Formula & Space group & System & Functional & Remark & Result & observed \\
\hline
HfTi2NiSi4 & Pm & - & PBEsol & doubtful: the average over energy may be far from the value at the Fermi level itself, and can even change the other way & density of states within about 0.2 eV of the Fermi energy 0.580 states/eV per atom & - \\
YScInN3 & P3m1 & - & MACE-MPA-0 (machine-learned potential) & - & bulk modulus B_0 162 GPa & - \\
BaCaZr2O6 & P4/mmm & - & PBE & - & average volume per atom 14.8 Å^3/atom & - \\
CsKO & F-43m & -0.8% biaxial strain in the (111) plane & PBE0 & - & computed direct gap E_g,dir 4.518 eV & - \\
YScN2 & P4/mmm & - & LDA & without LO-TO splitting & maximum zone-center phonon frequency (no LO-TO splitting) 537 1/cm & - \\
YCo6Ni6B6 & R-3m & - & PBE & - & total magnetic moment per atom 0.05 μB per atom & - \\
Li2HgFeF7 & Imma & - & r²SCAN & - & largest local magnetic moment (spin contribution) 4.290 μB & - \\
Zn4GeSiO8 & I-4 & - & LDA & - & direction-averaged hole mass m_h (harmonic mean) 3.590 m0 & - \\
HfZrO4 & P21/m & - & PBEsol & - & ε(0) 7.4 & Hf0.5Zr0.5O2 (orthorhombic Pca2_1 (ferroelectric), Pca21): static permittivity 32 (film, 10 nm, 300 K, capacitance-electric field measurement) \\
LaBN2 & P-1 & +3% biaxial strain in the (010) plane & PBEsol & - & direction-averaged hole mass m_h (harmonic mean) 2.181 m0; energy difference ΔE with respect to the unstrained lattice 15.78 meV atom⁻¹; mean in-plane normal stress in the tension-positive convention 6.596 GPa & - \\
BaPbZr2O6 & Pmm2 & - & HSE06@PBE & - & computed direct gap E_g,dir 4.874 eV & - \\
HLuO2 & Pa-3 & - & HSE06 & - & computed E_gap 6.56 eV & - \\
SrSn3O4 & Cm & - & LDA & - & average electron effective mass 0.61 m0 & - \\
SnGe4 & R3m & - & MACE-MPA-0 (machine-learned potential) & - & Voigt–Reuss–Hill shear modulus 29.44 GPa; VRH Young's modulus 76.37 GPa; elastic constant C11 104.8 GPa; elastic constant C12 42.85 GPa; elastic constant C13 38.16 GPa; elastic constant C33 116.9 GPa & - \\
NbBSi2 & R3m & under biaxial strain of +3% in the (0001) plane, other dimensions fixed & PBEsol & - & density of states within about 0.2 eV of the Fermi energy 0.454 states/eV per atom; average band velocity magnitude at E_F 5.020 10⁵ m/s; energy difference ΔE with respect to the unstrained lattice 24.04 meV atom⁻¹; mean in-plane normal stress in the tension-positive convention 9.119 GPa & - \\
BiVC2 & P6_3mc & +1.2% isotropic strain within the (0001) plane & PBE+D3(BJ) & - & energy difference ΔE with respect to the unstrained lattice 4.002 meV atom⁻¹; mean in-plane normal stress in the tension-positive convention 3.109 GPa & - \\